Within r²SCAN+rVV10, CsCl-type lead monosulfide is found to have an E_f of -0.43 eV atom⁻¹. In the lab, PbS (Fm-3m) shows a formation enthalpy of -100.4 kJ/mol, or -0.5203 eV/atom (298 K).
Within r²SCAN+U+rVV10, CdI2-type TiCl2 [P-3m1] is found to have an E_f of -1.88 eV atom⁻¹. As measured, it has a formation enthalpy of -513.8 kJ/mol (298 K).
Li3PO2F4 [Amm2, No. 38] was studied in HSE, where its mean atomic volume equals 12.6 Å³/atom.
Sr4AuN2Cl [P2/m] was studied in HSE, where its calculated band-gap energy equals 1.62 eV.
SrAgSb [P6_3/mmc, No. 194] was studied in r²SCAN+rVV10, where its ρ equals 6.27 g/cm³, its ΔE vs. competing phases equals -96 meV per atom and its cohesive energy per atom equals 3.51 eV atom⁻¹.
Within r²SCAN, NaAuO2 [Pmmm] is found to have a ρ of 7.86 g/cm³, a ΔE vs. competing phases of 62 meV per atom and a cohesive energy per atom of 3.38 eV atom⁻¹.
Within GGA-PBE, SrIn2P2 [P63/mmc] is found to have a mean atomic volume of 26.9 Å³/atom. Experimentally, SrIn2P2 (P63/mmc) has a volume of 25.86 Å³/atom (90 K, diffraction).
VReCl6 [P-31c, No. 163] was studied in r²SCAN+U+rVV10, where its net spin moment equals 0.00 μB/atom.
MoMnB2 [I4_1md, No. 109] (spin-unpolarized) was studied in r²SCAN, where its calculated band-gap energy equals 0.00 eV.
Within HSE, silver monobromide (AgBr) [P-3m1, No. 164] (spin-unpolarized) is found to have an E_f of -0.43 eV atom⁻¹. When AgBr (Fm-3m) is measured, the formation enthalpy is -23.78 kcal/mol (298.15 K).
Ni5V2O8F4 [P-1, No. 2] was studied in r²SCAN, where its calculated band-gap energy equals 2.31 eV.
Ti3S2Br6 [P-3m1] was studied in r²SCAN+rVV10, where its mean atomic volume equals 24.5 Å³/atom.